{"compound": "hexagonal diamond Sn", "space_group": "P63/mmc", "system": "(0001) face, 15.1 Å film, hydrogen-capped", "method": "DFT (PBEsol)", "E_vac − E_VBM [eV]": 4.43}
{"compound": "hexagonal MgTe", "space_group": "P63mc", "system": "(10-10) face, 3.9 Å film", "method": "PBE+D3", "E_vac − E_VBM [eV]": 5.77}
{"compound": "corundum-type Ga2O3", "system": "(0001) face, 9.0 Å film", "method": "rev-vdW-DF2", "E_vac − E_VBM [eV]": 6.96}
{"compound": "tetragonal zircon BiVO4", "space_group": "I41/amd", "system": "(110) face, 7.8 Å film", "method": "DFT (PBE)", "E_vac − E_VBM [eV]": 7.48}
{"compound": "orthorhombic Si3GeSn2", "space_group": "Imm2", "system": "(100) face, 6.1 Å film, hydrogen-capped", "method": "r2SCAN meta-GGA", "E_vac − E_VBM [eV]": 4.67}
{"compound": "rhombohedral PbSnSeTe", "space_group": "R3m", "system": "(11-20) face, 8.8 Å film", "method": "DFT (PBE)", "E_vac − E_VBM [eV]": 4.54}
{"compound": "β-GaS", "system": "nanosheet, 1 layer", "method": "DFT-LDA", "E_vac − E_VBM [eV]": 6.49, "experiment": "GaS (P63/mmc): ionisation energy 6.5 eV (ultraviolet photoemission in ultrahigh vacuum)"}
{"compound": "Li2ScBiS4", "space_group": "C2/m", "system": "(010) surface, 3.8 Å film", "method": "DFT (PBEsol)", "E_vac − E_VBM [eV]": 5.70}
{"compound": "trigonal Li3LaCSe", "space_group": "P3m1", "system": "(11-20) face, 6.1 Å film", "method": "HSE06@PBE", "E_vac − E_VBM [eV]": 3.51}
{"compound": "rhombohedral CdCl2", "space_group": "R-3m", "system": "nanosheet, 3 layers", "method": "DFT-LDA", "E_vac − E_VBM [eV]": 8.10}
{"compound": "monoclinic ordered SnS0.5Te0.5", "space_group": "Cm", "system": "(010) face, 4.3 Å film", "method": "r2SCAN meta-GGA", "E_vac − E_VBM [eV]": 4.97}
{"compound": "monoclinic Hg2ZnSSe2", "space_group": "Cm", "system": "(010) face, 8.5 Å film", "method": "DFT (PBEsol)", "E_vac − E_VBM [eV]": 5.63}